Calculated properties

compound	symmetry	case	theory	remark	result	expt.
Co3Cu3Sn2	Pmm2	-	GGA-PBEsol	-	volume 13 Å³ per atom	-
tetragonal Al3Cu3F6N2	P-4m2	under 4 GPa pressure	GGA-PBE	-	volume 10 Å³ per atom	-
rhombohedral BaCaF4	R-3m	-	GGA-PBEsol	-	E_form -3.8 eV atom⁻¹	-
trigonal AlGaInP3	P3m1	-	MACE-MPA-0 (machine-learned potential)	-	G_Hill 38.11 GPa; Young's modulus (Voigt–Reuss–Hill average) 98.78 GPa; elastic constant C11 136.8 GPa; elastic constant C12 52.79 GPa; elastic constant C13 47.22 GPa; elastic constant C33 158.7 GPa	-
HfSiC2	P-6m2	-	rev-vdW-DF2	-	density of states within about 0.2 eV of the Fermi energy 0.187 states/eV per atom; avg. Fermi velocity v_F 4.742 10⁵ m/s	-
monoclinic S2Se6TaW3	Pm	-1.5% strain applied along the [001] axis	r2SCAN meta-GGA	-	calculated band gap 0.0 eV	-
orthorhombic Hf3O8W	Pmmm	+1% (001) biaxial strain	GGA-PBEsol	-	maximum first-shell bond length around oxygen 2.633 Å; ε_zz (z normal to the (001) plane) -0.957 %	-
hexagonal MoSe4W	P-6m2	+1.5% (0001) biaxial strain	PBE+D3(BJ)	-	lowest zone-center optical phonon frequency (negative if imaginary) 27.83 cm^-1	-
cubic NiPt3	Pm-3m	lattice fixed to that of Fe3Ni	r2SCAN meta-GGA	-	density of states within about 0.2 eV of the Fermi energy 1.109 states/eV per atom; spin polarisation near the Fermi level -42.51 %; maximum local spin moment 0.507 μB	-
rhombohedral Pb5S2Se3	R-3m	+1% strain applied along the [11-20] axis	GGA-PBE	-	lattice parameter c 52.92 Å; ρ 7.671 g cm⁻³; avg. NN distance r_NN 3.054 Å; minimum first-shell distance around Pb 3.014 Å; maximum first-shell bond length around lead 3.104 Å; mean transverse normal strain -0.305 %	-
trigonal AlInP2	P3m1	ordering with P3m1 symmetry, 33% of pairs unlike	GGA-PBEsol	-	energy per atom referenced to the P3m1-ordered phase with 17% unlike pairs -1.717 meV atom⁻¹	-
CsCl-type ruthenium monosilicide	-	-1.5% strain applied along the [001] axis	GGA-PBEsol	without LO-TO splitting	top zone-centre optical mode 248 cm^-1	-
Ti2Se3S	-	sheet, +3% biaxial strain in its plane	GGA-PBE	-	avg. NN distance r_NN 2.520 Å; vertical height h between the lowest and highest atoms 3.204 Å; minimum first-shell distance around Ti 2.436 Å; maximum first-shell bond length around titanium 2.681 Å	-
rhombohedral AgFeO2 (silver ferrite)	R-3m	+3% strain applied along the [1-100] axis	GGA-PBEsol	-	a 2.875 Å; lattice parameter c 18.69 Å; ρ 7.449 g cm⁻³; avg. NN distance r_NN 1.965 Å; minimum first-shell distance around Ag 2.131 Å; maximum first-shell bond length around silver 2.131 Å	unstrained AgFeO2 (delafossite, R-3m): a = 3.039, c = 18.59 Å (powder, Guinier camera XRD), density = 6.39 g/cm³ (single crystal, Berman balance in toluene)
NaTl-type LiCd	Fd-3m	-	PBEsol+D3(BJ)	without LO-TO splitting	top zone-centre optical mode 367 cm^-1	-
Fe	Fm-3m	-	GGA-PBEsol	doubtful	bulk elastic modulus 319 GPa	Fe (body-centered cubic, Im-3m): bulk modulus = 166.4 GPa (ultrasonic)
orthorhombic AlGa2Sb3	Imm2	under 4.5 GPa pressure	GGA-PBE	-	volume 28 Å³ per atom	-
triclinic GeS3SeSi	P1	-	GGA-PBEsol	-	effective mass of electrons 0.70 m_0	-
zinc-blende SiSn	-	-1% strain applied along the [111] axis	PET-OMat-S (machine-learned potential)	-	lowest zone-center optical phonon frequency (negative if imaginary) 337.2 cm^-1	-
tetragonal HfO4V	P-4m2	-	GGA-PBEsol	-	ρ 8.166 g cm⁻³; avg. NN distance r_NN 1.976 Å; a 3.442 Å; lattice parameter c 5.037 Å; V-site bond length averaged over the 4 nearest neighbours 1.945 Å	-
orthorhombic zinc germanium nitride	Pna2_1	strained +1.5% in shear between [001] and [010]	GGA-PBEsol	-	hole conductivity effective mass (directional harmonic mean) 0.492 m_0; E_strain 0.702 meV atom⁻¹; shearing stress (τ) 1.314 GPa	-
Ba3SrNb2O9	P-3m1	-	HSE06@PBE	-	calculated band gap 4.8 eV	-
tetragonal CsF4Ga	I-4m2	-	HSE06@PBE	-	calculated band gap 8.0 eV	-
TiWS3Se	P3m1	+0.75% biaxial strain in the (0001) plane	PBE+D3(BJ)	-	ε_zz (z normal to the (0001) plane) -0.291 %	-
rhombohedral AgCrSSe	R3m	under 6 GPa pressure	GGA-PBE	-	maximum local spin moment 2.693 μB	-
monoclinic PbSTe3	Cm	-	rev-vdW-DF2	-	mean first-shell distance at the Pb site 3.254 Å	-
cubic Cd3Na2Te4	P-43m	-	WC	-	effective mass of electrons 0.10 m_0	-
tetragonal CdF4Pb	P4/mmm	-	PBE0	-	calculated band gap 5.3 eV	-
tetragonal HfO9Pb3Sn2	P4/mmm	-	r2SCAN meta-GGA	-	calculated band gap 2.2 eV	-
trigonal BIn2Sb3	P-3m1	-	MACE-MPA-0 (machine-learned potential)	-	volume 25 Å³ per atom	-
orthorhombic HfO6Pb2Ti	Pmm2	-	GGA-PBE	doubtful	effective mass of electrons 1.18 m_0	-
cubic Co5CuS8	F-43m	-	rSCAN	doubtful: it includes the strain energy of another functional's geometry	E_form -0.5 eV atom⁻¹	-